Computed values

| formula | symmetry | system | theory | remark | result | measured |
|---|---|---|---|---|---|---|
| TaVC2 | No. 187 | - | PET-OMat-S (machine-learned potential) | - | elastic constant C44 119.5 GPa; Voigt-Reuss-Hill Poisson ratio ν_VRH 0.353 | - |
| β-lithium aluminide | - | at 20 GPa | r2SCAN meta-GGA | doubtful | ρ(300 K) 29 uOhm cm | LiAl (Fd-3m) at ambient pressure: resistivity = 21 μΩ cm (295 K) |